First-principles data

hybrid DFT (HSE06) predicts that VSTe (No. 24) has a largest spin moment on one atom of 1.575 μB.
DFT (PBEsol) gives CmCl3 (P63/m) (+2.4% shear strain between [11-20] and [1-100]) a largest spin moment on one atom of 6.672 μB, an energy relative to the unstrained cell of 0.769 meV/atom and a shear stress of 0.427 GPa.
SCAN+rVV10 gives Mn₂PbF₆ (No. 162) (ferromagnetic (0001) sheets with alternating magnetization) a largest spin moment on one atom of 4.596 μB and an energy relative to the ferromagnetic start of -0.92 meV per Mn atom.
B1WC gives Rb2MnBr4 (Fmmm) a largest spin moment on one atom of 4.480 μB.
PBE+U predicts that MgV2F12 (I-42d) has a largest spin moment on one atom of 0.000 μB.
hybrid DFT (HSE06) gives FeLuNO (No. 123) (↑↑↓↓ spin order) a largest spin moment on one atom of 3.442 μB.
In the lab, unstrained NiO (R-3m) shows an ordered moment of 1.94 μB (for Ni, 2 K, neutron powder diffraction). TM predicts that nickelous oxide (No. 166) (under uniaxial strain of -0.75% in the [11̄00] direction) has a largest spin moment on one atom of 1.459 μB.
hybrid DFT (HSE06) gives MoSnO₄ (No. 109) a largest spin moment on one atom of 1.773 μB.
DFT (r2SCAN) gives SnVO₄ (No. 109) (udud magnetic order) a largest spin moment on one atom of 0.962 μB and an energy relative to the parallel start of 9.990 meV per V atom.
vdW-DF-C09 gives stannite-type InMn₂CuSe₄ (under uniaxial strain of +1% in the [110] direction) a largest spin moment on one atom of 4.440 μB.
hybrid DFT (HSE06) predicts that Ti5Cr3C2N2 (C2) (remark: doubtful) has a largest spin moment on one atom of 2.786 μB.
DFT (PBEsol) predicts that KRbU2O6 (Fm-3m) (+1% uniaxial strain along [111]) has a largest spin moment on one atom of 1.053 μB, a median energy of the optical transitions of 6.450 eV, an energy relative to the unstrained cell of 0.620 meV/atom and a uniaxial stress, positive in tension of 1.353 GPa.
optB88-vdW gives Tl4MnSnF12 (R-3m) (+1% biaxial strain in the (0001) plane) a largest spin moment on one atom of 2.641 μB.
LAK gives Cu2FeAlO4 (P-3m1) a largest spin moment on one atom of 4.107 μB.
WC predicts that SrCoPdO6 (P-31m) has a largest spin moment on one atom of 1.165 μB.
DFT (PBEsol) predicts that CuFeC₅N₆O (No. 107) (+0.8% equibiaxial strain in (110)) has a largest spin moment on one atom of 0.629 μB, an energy relative to the unstrained cell of 0.532 meV/atom and a mean in-plane stress, positive in tension of 0.748 GPa.
hybrid DFT (HSE06) gives FeMnRb₂C₆N₆ (No. 225) (+1% axial strain along [111] at fixed cross-section) a largest spin moment on one atom of 0.872 μB.
DFT (LDA) predicts that Mg2NiO3 (Immm) has a largest spin moment on one atom of 1.357 μB.
DFT (PBEsol) gives Sr2CrTaO6 (P4/mbm) (spins ferromagnetic) a largest spin moment on one atom of 2.583 μB.
PBEsol+SOC gives Zn₂CoY₃ (No. 123) (under an applied pressure of 1 GPa) a largest spin moment on one atom of 0.700 μB and a largest orbital moment on one atom, in size of 0.051 μB.
LDA+U gives FeTlCl₆ (No. 148) (↑↑↓) a largest spin moment on one atom of 3.916 μB and an energy relative to the parallel start of -12.07 meV per Fe atom.
MS1 gives Ru₃TiBa₄O₁₂ (No. 166) (under an applied pressure of 2.5 GPa) a largest spin moment on one atom of 1.116 μB.
AM05+U+SOC gives Rb2LiCrI6 (P-3m1) (-2.25% biaxial strain in the (0001) plane) a largest spin moment on one atom of 3.368 μB and a largest orbital moment on one atom, in size of 0.080 μB.
hybrid DFT (HSE06) gives MoCo3 (P-6m2) a largest spin moment on one atom of 2.153 μB.